{"compound": "monoclinic Zr₂TiGeO₈", "space_group": "Cm, no. 8", "system": "under 10 GPa pressure", "method": "LAK", "remark": "doubtful", "hole conductivity effective mass (directional harmonic mean) [m₀]": 7.339}
{"compound": "rhombohedral Na₂CoV₃O₈", "space_group": "R3c, no. 161", "method": "r²SCAN", "highest spin moment of any atom [μB]": 2.630}
{"compound": "orthorhombic ordered W₀.₅Mo₀.₅O₃", "space_group": "Cmcm, no. 63", "system": "(001) in-plane biaxial strain of -3%", "method": "SevenNet-l3i5 (machine-learned potential)", "volume [Å³/atom]": 13.9}
{"compound": "orthorhombic WVSe₄", "space_group": "Cmmm, no. 65", "method": "PBE", "net magnetic moment μ [μB per atom]": 0.11}
{"compound": "tetragonal Hf₂ZrC₃", "space_group": "I4/mmm, no. 139", "method": "PBE", "ρ0 × λ (∥ c) [10⁻¹⁶ Ω m²]": 31.27}
{"compound": "monoclinic TiTa₂NbC₄", "space_group": "P2/m, no. 10", "method": "r2SCAN+rVV10", "average DOS within approximately ±0.2 eV of the Fermi level [states/eV per atom]": 0.327}
{"compound": "tetragonal BaPbSn₂O₆", "space_group": "P4/mmm, no. 123", "system": "[100]–[001] shear strain: +2.4%", "method": "HSE06@PBE", "calculated energy band gap [eV]": 2.85}
{"compound": "PtNi3Ge2Si2", "space_group": "Pm", "method": "PBE", "volume [Å³/atom]": 13.9}
{"compound": "rhombohedral Zn₆GaBi", "space_group": "R3̄m, no. 166", "system": "at the lattice parameters of Cd₆GaBi", "method": "PBE", "mean distance to the closest neighbouring atom [Å]": 2.962, "mean first-shell distance ⟨R⟩ for the Zn site [Å]": 3.273}
{"compound": "cubic Ca₃AsI₃", "space_group": "Pm3̄m, no. 221", "method": "LDA", "remark": "doubtful", "direction-averaged optical dielectric constant": 6.400, "long-wavelength index of refraction (isotropic average)": 2.530}
{"compound": "trigonal ScInGa₂O₆", "space_group": "P3̄m1, no. 164", "method": "SevenNet-l3i5+D3(BJ) (machine-learned potential)", "ΔHf [eV atom⁻¹]": -2.28}
{"compound": "CuGaCr4S8", "space_group": "F-43m", "system": "+2% uniaxial strain along [111]", "method": "PBE", "volume [Å³/atom]": 17.9}
{"compound": "hexagonal InSn", "space_group": "P6₃/mmc, no. 194", "system": "(112̄0) in-plane biaxial strain of -1%", "method": "PBE+D3(BJ)", "remark": "without LO-TO splitting", "ω_max(Γ) [cm^-1]": 126}
{"compound": "monoclinic CrPtTe₄", "space_group": "P2/m, no. 10", "system": "under 2 GPa pressure", "method": "rev-vdW-DF2", "longest Cr bond length in the first coordination shell [Å]": 2.692, "ΔV/V [%]": -3.558}
{"compound": "orthorhombic MnPtTe₂", "space_group": "Imm2, no. 44", "system": "(001) plane strained biaxially by +3.6%, remaining dimensions unchanged", "method": "PBEsol", "remark": "doubtful", "energy relative to the unstrained structure [meV per atom]": 28.27}
{"compound": "rhombohedral TiNbRu₄Al₂", "space_group": "R3̄m, no. 166", "system": "(0001) in-plane biaxial strain of +1%", "method": "LDA", "average DOS within approximately ±0.2 eV of the Fermi level [states/eV per atom]": 0.556}
{"compound": "vaterite calcium carbonate (Ama2 model)", "measured": "CaCO3 (calcite, R-3c): formation enthalpy = -1206.9 kJ/mol (298 K)", "method": "PBEsol", "ΔHf [eV atom⁻¹]": -2.32}
{"compound": "tetragonal Pb₂SnO₄ (lead-tin yellow type I)", "space_group": "P4₂/mbc, no. 135", "system": "(100) in-plane biaxial strain of -1.2%", "method": "CHGNet 0.3.0 (machine-learned potential)", "energy relative to the unstrained structure [meV per atom]": -0.689, "average of the two in-plane principal stresses (tension taken as positive) [GPa]": -0.321}
{"compound": "hexagonal B₂NP", "space_group": "P6̄m2, no. 187", "method": "vdW-DF-C09", "lowest optical phonon frequency at Γ (imaginary shown as negative) [cm^-1]": -299.8}
{"compound": "rhombohedral ordered Sn₀.₂Si₀.₈C", "space_group": "R3m, no. 160", "system": "[11̄00]–[0001] shear strain: +6.75%", "method": "GFN1-xTB (tight binding)", "hole conductivity effective mass (directional harmonic mean) [m₀]": 1.129, "energy relative to the unstrained structure [meV per atom]": 15.62, "shear stress [GPa]": 6.419}
{"compound": "orthorhombic ordered Hg₀.₅Cd₀.₅Se₀.₅Te₀.₅", "space_group": "Amm2, no. 38", "method": "rSCAN", "average DOS within approximately ±0.2 eV of the Fermi level [states/eV per atom]": 0.191, "mean carrier speed at the Fermi energy [10⁵ m/s]": 7.849}
{"compound": "monoclinic CoNi₂Cu₃Sn₂", "space_group": "Pm, no. 6", "system": "ε_[100] = -1.5%, uniaxial", "method": "PW91", "calculated energy band gap [eV]": 0.00}
{"compound": "rhombohedral HfSi₆C₄Ge₃", "space_group": "R3m, no. 160", "method": "PET-OMAD-S (machine-learned potential)", "ΔHf [eV atom⁻¹]": 0.07}
{"compound": "monoclinic CaLaCr₂O₆", "space_group": "Pc, no. 7", "method": "PBE+U", "highest spin moment of any atom [μB]": 2.860}
{"compound": "K4NaCl5", "space_group": "I4/m", "method": "PBE", "calculated energy band gap [eV]": 4.98}
{"compound": "trigonal AuNiSn₂", "space_group": "P3̄m1, no. 164", "method": "PET-OMat-S (machine-learned potential)", "ΔHf [eV atom⁻¹]": -0.23}
{"compound": "monoclinic MgVCrO₄", "space_group": "C2/c, no. 15", "method": "PBE+U", "volume [Å³/atom]": 11.0}
{"compound": "rhombohedral Co₃NiSi₄", "space_group": "R3, no. 146", "system": "under 4 GPa pressure", "method": "SevenNet-l3i5 (machine-learned potential)", "volume [Å³/atom]": 10.8}
{"compound": "LiH", "space_group": "Fm-3m", "system": "-1% biaxial strain in the (111) plane", "measured": "unstrained LiH (Fm-3m): highest zone-centre phonon = 590.4 cm⁻¹ (zone-centre TO phonon)", "method": "PBEsol", "remark": "without LO-TO splitting", "ω_max(Γ) [cm^-1]": 650}
{"compound": "Ge3Si", "space_group": "P3m1", "system": "-1.5% uniaxial strain along [0001]", "method": "PBE", "volume [Å³/atom]": 22.7}
{"compound": "monoclinic Ir₂PtNiSi₄", "space_group": "Pm, no. 6", "system": "ε_[100] = +2.4%, uniaxial", "method": "PBE", "a [Å]": 5.549, "lattice parameter b [Å]": 3.439, "lattice parameter c [Å]": 6.014, "mass density [g/cm3]": 10.86, "mean distance to the closest neighbouring atom [Å]": 2.395, "minimum first-shell distance around Si [Å]": 2.367}
{"compound": "rhombohedral ZrMoCN", "space_group": "R3m, no. 160", "method": "RPBE", "average DOS within approximately ±0.2 eV of the Fermi level [states/eV per atom]": 0.390, "mean carrier speed at the Fermi energy [10⁵ m/s]": 4.792}